With GGA-PBEsol, we obtain for Fe2CoNiGe8 (space group Immm) (-1.6% isotropic strain within the (010) plane) a volume of 16 Å³ per atom.
As measured, SiO2 (amorphous) has an electron mass of 0.5 m_e (film, tunnelling effective mass, thermally grown thin oxide, Fowler-Nordheim tunnelling). With HLE17, we obtain for SiO2 (space group P212121) an electron effective mass of 0.59 electron masses.
Calculations on WMn2Ge (space group P4/mmm) (+1.5% biaxial strain in the (001) plane) with r²SCAN-L yield a reflectance at 589 nm of 63.19 %, a refractive index at 589 nm of 3.739, an extinction coefficient at 589 nm of 4.263, a refractive index at 193 nm of 1.501 and an extinction coefficient at 193 nm of 2.765.
Experimentally, unstrained WAlO4 (C2/m) has a volume of 9.78 Å³/atom (diffraction). Calculations on WAlO4 (space group Cmmm) (-0.75% biaxial strain in the (001) plane) with r²SCAN-L yield a volume of 10 Å³ per atom.
With GGA-PBEsol, we obtain for TlIBr6 (space group P-1) a formation energy of -0.5 eV per atom.
With HSE12, we obtain for MgTiPd4 (space group Cmmm) a density of states within about 0.2 eV of the Fermi level of 0.357 states/eV per atom.
Calculations on a sheet of SnZnSe2 with GGA-PBEsol (remark: doubtful) yield an electron affinity of 4.0 eV.
With r²SCAN, we obtain for Sn8S5SeTe2 (space group P2/m) a formation energy of -0.3 eV per atom.